DFT results

compound	space group	system	experiment	functional	remark	result
ordered SrSb<sub>0.5</sub>As<sub>2.5</sub>	Cm, monoclinic	-	-	PBEsol	-	volume 26.1 Å³ per atom
In<sub>3</sub>GaN<sub>3</sub>Sb	Pmm2, orthorhombic	-	-	MACE-MPA-0 (machine-learned potential)	-	energy of formation 0.09 eV per atom
BeCu2	I4/mmm	on the lattice of BeAu2	-	PBEsol	-	resistivity times mean free path, ρλ (in the basal plane) 8.182 10⁻¹⁶ Ω m²; resistivity times mean free path, ρλ (along c) 9.036 10⁻¹⁶ Ω m²
PbCd<sub>3</sub>S<sub>4</sub>	I-42m, tetragonal	-	-	PBEsol	-	volume 26.9 Å³ per atom
SrAg<sub>2</sub>PbCl<sub>6</sub>	R-3, rhombohedral	[1-100] axis strained uniaxially by +0.75%	-	MN12-SX	-	calculated smallest direct gap 4.762 eV
WAu3	P63/mmc	-	-	r2SCAN+rVV10	-	energy of formation 0.56 eV per atom
Hf<sub>2</sub>TiGeO<sub>8</sub>	C222, orthorhombic	-	-	HSE06	-	calculated band gap 4.52 eV
ZrTaIr<sub>6</sub>	P4/mmm, tetragonal	-	-	r2SCAN+SOC	-	density of states within about 0.2 eV of the Fermi level 0.482 states/eV per atom
Ca3AlN	Pm-3m	-	-	SevenNet-l3i5 (machine-learned potential)	-	lowest optical phonon at the zone centre (negative if imaginary) 132.4 cm⁻¹
delafossite AgInO<sub>2</sub>	R-3m, rhombohedral	-1.6% (11-20) biaxial strain	unstrained AgInO2 (R-3m): volume 14.63 Å³/atom (diffraction)	r²SCAN	-	volume 14.6 Å³ per atom
SnPt<sub>2</sub>S<sub>2</sub>Te<sub>3</sub>Se	Cm, monoclinic	-	-	rMS-RPBEl	-	density of states within about 0.4 eV of the Fermi level 0.209 states/eV per atom
TiNiSn	P6<sub>3</sub>/mmc, hexagonal	-	-	PBEsol	-	calculated band gap 0.00 eV
NbAsS	Immm, orthorhombic	-	-	PBEsol	-	lattice constant a 3.469 Å; lattice constant b 4.963 Å; lattice constant c 11.86 Å; density 6.500 g/cm³; mean distance to the nearest neighbour 2.508 Å; shortest distance from S to its first shell of neighbours 2.546 Å
Y<sub>7</sub>ScO<sub>4</sub>	C2, monoclinic	-	-	PBEsol	-	energy of formation -1.99 eV per atom
MgZn<sub>2</sub>Te<sub>3</sub>	P3m1, trigonal	-	-	PET-OMat-S (machine-learned potential)	without LO-TO splitting	top optical phonon 264 cm⁻¹
CaPd<sub>2</sub>Sn	R-3m, rhombohedral	-	-	r2SCAN+rVV10	-	density of states within about 0.2 eV of the Fermi level 0.471 states/eV per atom; mean Fermi velocity 7.350 10⁵ m/s